Computed values

Within r²SCAN+rVV10, trigonal Cr4Zr3Se12 in No. 143 (remark: the magnetic order is undecided) is found to have a net magnetization of 0.5 μ_B/atom.

YZnGaO4 in P4122 was studied in DFT (r2SCAN), where its net magnetization equals 0.0 μ_B/atom.

orthorhombic LiSc2O3 in No. 63 was studied in r²SCANh, where its average volume per atom equals 10 A^3/atom.

AgGaS2 in P3m1 was studied in hybrid DFT (HSE06), where its computed lowest direct bandgap equals 2.10 eV. Measurements on AgGaS2 (I-42d) find a band gap of 2.7 eV (77 K, photoluminescence excitation).

Within r²SCAN+rVV10, MgAs2O6 in P-31m is found to have an E_f of -1.8 eV atom⁻¹.

Within DFT (r2SCAN), the (101) surface of MgAl2O4 in I-4 (remark: may be polar) is found to have a surface energy γ of 1.7 J m-2. In experiments on MgAl2O4 (spinel, Fd-3m), the mean surface energy is 1.8 J/m² (surface enthalpy, average over faces, derived indirectly, oxide melt solution calorimetry).

tetragonal WMo4Fe in No. 123 was studied in DFT (r2SCAN), where its ρ equals 11.43 g/cc, its formation energy with respect to competing phases equals 95 meV atom⁻¹, its cohesive energy Ec equals 5.77 eV atom⁻¹ and its N(EF) equals 0.44 per eV per atom.

hexagonal Y5Bi3 in No. 193 was studied in r²SCAN+rVV10, where its computed band gap equals 0.0 eV.